Computed values

r2SCANh gives Cu2MgSnS4 (I-42m) a ΔE_f of -0.77 eV atom⁻¹. r2SCAN meta-GGA predicts that rhombohedral YSc15Ge16O56 (R-3m) has an atomic volume of 10.1 A^3/atom. r2SCAN+rVV10 predicts that tetragonal CoCd4In7Sn4As16 (103) (I-4) has an E_surf of 0.81 J/m2. r2SCAN meta-GGA predicts that SrZnSnSe4 (Fdd2) has a ΔE_f of -1.11 eV atom⁻¹. r2SCAN+rVV10 predicts that a (111)-oriented surface of tetragonal In5Bi2Te (indium bismuth telluride) (I4/mcm) has a work function Φ of 4.20 eV. r2SCAN meta-GGA predicts that hexagonal intermetallic Lu3Ni2Ga4 (P-6) has a shear modulus G of 49 GPa and a modulus of elasticity in tension of 126 GPa. r2SCAN meta-GGA predicts that cubic intermetallic Pr3Sn (211) (Pm-3m) has a work function Φ of 2.96 eV. RPBE gives triclinic Fe3Al2Si3 (iron aluminum silicide) (P-1) (compare: elements) a GGA-RPBE atomic volume of 12.51 A^3/atom and a RPBE formation energy of -0.425 eV atom⁻¹. As measured, it has a volume of 12.54 Å³/atom (293 K, diffraction). r2SCAN meta-GGA gives monoclinic sodium aurate (NaAuO2) (P21/c) a theoretical density of 7.56 g/cm³ and an atomization energy per atom of 3.43 eV atom⁻¹. r2SCAN+rVV10 gives monoclinic NaGeSbO5 (20-1) (C2/c) an E_surf of 1.44 J/m2. r2SCAN+rVV10 predicts that CsBiMgSe3 (P21/m) has a total magnetic moment per atom of 0.00 μB/atom. G0W0@r2SCAN, before the exciton predicts that pyrochlore yttrium dititanate has a calculated G₀W₀ quasiparticle gap (excitonic effects neglected) of 4.81 eV. r2SCAN meta-GGA gives orthorhombic NbRuB (niobium ruthenium boride) (Cmcm) (remark: the magnetic order is undecided) a maximum local magnetic moment of 0.95 μ_B, a μ_0M_s of 0.32 T, a magnitude of the spin polarisation of the Fermi-level density of states of 3 % and an energy advantage of parallel spin alignment over the best alternative arrangement of 2 meV per magnetic atom. r2SCAN+rVV10 predicts that orthorhombic SrSnS3 (strontium tin sulfide) (Pnma) has a compression modulus of 60 GPa. r2SCAN meta-GGA gives the (11-20) surface of Nb2AuAl3 (P63/mmc) an E_surf of 1.97 J/m2. r2SCAN meta-GGA predicts that a (100)-oriented surface of orthorhombic Pd2Se (palladium selenide) (Pnma) has an E_surf of 0.55 J/m2. the study of adsorption in HSE06+D4 (starting from r2SCAN's structures) predicts that the (100) surface of Cu3TaTe4 (P-43m) has a ΔE_ads(CO) at the HSE06-D4 level of -1.25 eV. r2SCAN+U predicts that cubic Mg24Ni7FeO32 (magnesium nickel iron oxide) (Pm-3m) has a compression modulus of 177 GPa. r2SCAN+rVV10 predicts that triclinic TlTeS (P1) has a shear modulus G of 11 GPa and a modulus of elasticity in tension of 28 GPa. DFT (PBEsol) predicts that VCrC2 (P4/mmm) has a theoretical density of 6.22 g/cm³, a decomposition energy (negative if stable) of 172 meV atom⁻¹ and a D(E_F) of 0.73 per eV per atom. r2SCAN meta-GGA predicts that tetragonal intermetallic MnAu (P4/mmm) has a ΔE_f of -0.34 eV atom⁻¹. r2SCAN+rVV10 predicts that monoclinic ZnIn2SeS3 (P2/m) has an atomic volume of 23.8 A^3/atom. r2SCAN meta-GGA gives neutral V_{Se} in orthorhombic Cs2Pd3Se4 (cesium palladium selenide) (Fmmm) (Se-rich conditions) a ΔE_f of 2.38 eV. HSEsol gives tetragonal Cs2HgGeTe4 (I-42m) a calculated smallest direct band-gap energy E_g,dir of 1.65 eV, a theoretical density of 5.82 g/cm³ and a decomposition energy (negative if stable) of 6 meV atom⁻¹. OFR2 predicts that Ni7Ru (Fm-3m) has a ΔE_f of 0.09 eV atom⁻¹. HSE06 hybrid DFT predicts that hexagonal calcium monoaluminate (CaAl2O4) (P63) has a calculated bandgap of 5.99 eV. r2SCAN, from the Fermi surface gives orthorhombic TiCoSi (titanium cobalt silicide) (Pnma) a ⟨ħω_p⟩ of 1.64 eV. r2SCAN+rVV10 predicts that hexagonal lithium niobite (LiNbO2) (P63/mmc) has a shear modulus G of 116 GPa and a modulus of elasticity in tension of 284 GPa. r2SCAN meta-GGA predicts that monoclinic Ni3Si4 (nickel silicide) (C2/m) has a compression modulus of 173 GPa. r2SCAN meta-GGA predicts that Al5Se8 (F-43m) has a total magnetic moment per atom of 0.00 μB/atom. r2SCAN meta-GGA gives orthorhombic Sr2GeS4 (110) (Ama2) an ionization energy of 6.27 eV. r2SCAN+rVV10 gives orthorhombic intermetallic CdBi2 (100) (Pnnm) an E_surf of 0.44 J/m2.